Compound, Symmetry, System, Theory, Result, measured
orthorhombic ZrHf₃C₄, Pmmm, "Zr-site vanadium, site fraction 1/4", r²SCAN, cell parameter a 3.272 Å; length of lattice vector b 4.626 Å; length of lattice vector c 6.544 Å; average distance from the dopant site to its 6 nearest neighbors 2.244 Å; volume change per atom -1.998 %, -
rock-salt SnSe, Fm-3m, "(001) surface, 9.1 Å film", r²SCAN, electron affinity χ 3.82 eV, "SnSe (orthorhombic (GeS-type, Pnma)): electron affinity 4.03 eV ((100) face, photoemission plus optical absorption)"
ScCuTe2, P3m1, "(11-20) surface, 4.2 Å film", PET-OMat-S (machine-learned potential), surface energy σ 0.28 J m-2, -
orthorhombic W₂Si₃Ge(010) surface, Amm2, t_film = 6.9 Å, optB86b-vdW, work function φ 4.51 eV, -